Computed values

hybrid DFT (HSE06) run on Ca2ZrTiO6 (P4/mmm) finished: calculated band gap = 3.99 eV
DFT-PBE run on rhombohedral intermetallic WMo (R3, #146), uniaxially strained by +1% along [11̄00], zero transverse strain finished: calculated band gap = 0.00 eV
WC run on rutile GeO₂ finished: calculated band gap = 1.65 eV [measured: band gap 4.6 eV (rutile)]
HSE06@PBE run on tetragonal HgMg₂SeTe₂ (I4̄m2, #119), (001) biaxial strain, ε = +1.2% finished: calculated band gap = 1.58 eV
PBE+D2 run on tetragonal magnesium cadmium zinc sulfide Mg₂CdZnS₄ (P4mm, #99) finished: calculated band gap = 0.67 eV
HSE06@PBE run on rhombohedral cesium lithium indium chloride Cs₂LiInCl₆ (R3̄m, #166), +1.6% (0001) biaxial strain, out-of-plane dimension fixed finished: calculated band gap = 4.70 eV
DFT-PBEsol run on orthorhombic zirconium niobium titanium silicide ZrNb₂TiSi₄ (Pmm2, #25), external pressure of 10 GPa finished: calculated band gap = 0.00 eV
DFT-PBEsol run on orthorhombic intermetallic Ti₃WAl₈ (Amm2, #38) finished: calculated band gap = 0.00 eV
DFT-PBEsol run on Ti2TaWN4 (P3m1), -1.5% biaxial strain in the (0001) plane finished: calculated band gap = 0.00 eV
HSE06@PBE run on HfGe5N8 (I-4) finished: calculated band gap = 2.75 eV
AM05 run on C14 Al₂Hf, (0001) biaxial strain, ε = +1% finished: calculated band gap = 0.00 eV
DFT-PBEsol run on monoclinic intermetallic NiAuAg₆In₄ (Cm, #8) finished: calculated band gap = 0.00 eV
HSE06+D3(BJ) run on orthorhombic BiI₂S₂Sb (Pmn2₁, #31), ε_[100] = +1%, uniaxial finished: calculated band gap = 2.30 eV
GW (G0W0 from PBE) run on t-Te, (0001) biaxial strain, ε = +2% finished: calculated band gap = 0.66 eV [measured: unstrained Te (P3121): band gap 0.34 eV (crystalline Te)]
HSE06@PBE run on orthorhombic Ge₂O₆Sn (C222, #21), external pressure of 2.5 GPa finished: calculated band gap = 4.57 eV
HSE06@PBE run on tetragonal BiClO, external pressure of 2 GPa (remark: doubtful: the step to a band edge, which was taken from another method's bands, may not hold here) finished: calculated band gap = 3.66 eV [measured: BiClO (matlockite (PbFCl type), P4/nmm) at ambient pressure: band gap 3.46 eV (single crystal, indirect)]
vdW-DF run on FeMnSSe (R3m), +2.4% biaxial strain in the (10-10) plane finished: calculated band gap = 0.00 eV
GW (G0W0 from PBE) run on WMoS2Se2 (P3m1), -3% biaxial strain in the (0001) plane finished: calculated band gap = 1.23 eV [measured: WMoS2Se2 (alloy, P63/mmc): optical gap 1.74 eV (nanostructure, UV-Vis absorbance)]
rSCAN run on rhombohedral potassium rhodium chromium fluoride K₆RhCrF₁₂ (R3̄m, #166) finished: calculated band gap = 2.69 eV
hybrid DFT (HSE06) run on platinum sulfide PtS₂, 2D form finished: calculated band gap = 2.64 eV
WC run on Sc3Al2N5 (I4/mmm) (remark: doubtful: so small a gap may close between the k-points) finished: calculated band gap = 0.03 eV
DFT-PBE run on cubic CaO₃Ti finished: calculated band gap = 1.86 eV [measured: CaO3Ti (Pnma): band gap 3.3 eV (powder, diffuse reflectance)]
DFT-PBEsol run on baddeleyite-type TiO2 (P21/c) finished: calculated band gap = 2.20 eV [measured: TiO2 (anatase, I41/amd): band gap 3.25 eV]
PBE+D3(BJ) run on rhombohedral S₂W, (0001) biaxial strain, ε = -3% finished: calculated band gap = 0.99 eV [measured: unstrained S2W (3R, R3m): optical gap 2.07 eV]